compound & symmetry & case & functional & remark & result & expt. \\
\hline
PbSeTeZn & R3m, No. 160 & - & HSE06@PBE & - & calculated band gap 1.37 eV & - \\
gamma′-trinickel aluminide & Pm$\bar{3}$m, No. 221 & - & MACE-MPA-0 (machine-learned potential) & - & longitudinal speed of sound in a polycrystal 5.910 km/s; transverse speed of sound in a polycrystal 3.174 km/s; elastic Debye temperature 470.4 K & Debye temperature = 360 K (X-ray diffraction) \\
Hf$_{5}$N$_{6}$Ti & P2/m, No. 10 & - & PET-OMat-S (machine-learned potential) & without LO-TO splitting & top optical phonon 541 cm-1 & - \\
K$_{2}$ZrO$_{3}$ (potassium zirconate) & Pnma, No. 62 & +6.75% shear strain between [001] and [010] & PET-OMAD-S (machine-learned potential) & - & energy relative to the unstrained cell 4.854 meV/atom; shear stress 1.288 GPa & - \\
AuCd$_{2}$CuPb$_{2}$ & F222, No. 22 & -3% uniaxial strain along [001] & PBE & - & density of states within about 0.2 eV of the Fermi level 0.357 states/eV per atom; energy relative to the unstrained cell 2.655 meV/atom & - \\
FeMnTi$_{2}$ & P4/mmm, No. 123 & +2.25% biaxial strain in the (001) plane, other dimensions held & PBE & - & density of states within about 0.2 eV of the Fermi level 0.629 states/eV per atom; mean Fermi velocity 3.811 10⁵ m/s; spin polarisation near the Fermi level -53.41 %; largest spin moment on one atom 0.846 μB; energy relative to the unstrained cell 17.44 meV/atom; mean in-plane stress, positive in tension 9.002 GPa & - \\
MnSb (manganese antimonide) & P6$_{3}$/mmc, No. 194 & started as Pnma & PBEsol & - & density of states within about 0.4 eV of the Fermi level 0.819 states/eV per atom; spin polarisation near the Fermi level -30.04 %; largest spin moment on one atom 2.910 μB; energy relative to the P63/mmc structure 1.47 meV/atom & ordered moment = 3.3 μB (powder, for Mn, 293 K, form factor extrapolated to H = 0, neutron diffraction) \\
MoSSe & Cm, No. 8 & at 1.5 GPa & LDA & - & calculated band gap 0.55 eV & MoSSe (P3m1): optical gap = 1.68 eV (film, 1 layer, photoluminescence) \\
TaCl2I2 & Immm & - & PBE0@PBE & - & calculated smallest direct gap 2.641 eV & - \\
CuH$_{3}$K & Pm$\bar{3}$m, No. 221 & - & PBEsol & - & energy of formation -0.01 eV/atom & - \\
PtNi3Ge2Si2 & Pm & +2.4% biaxial strain in the (100) plane & PET-OMat-S (machine-learned potential) & - & volume 14.0 Å³/atom & - \\
Chevrel phase CaMo$_{6}$S$_{8}$ & - & +1.6% uniaxial strain along [0001], other dimensions held & revPBE & - & calculated band gap 0.00 eV & unstrained CaMo6S8 (Chevrel phase, R-3): band gap = 0 eV (a metal, no gap) \\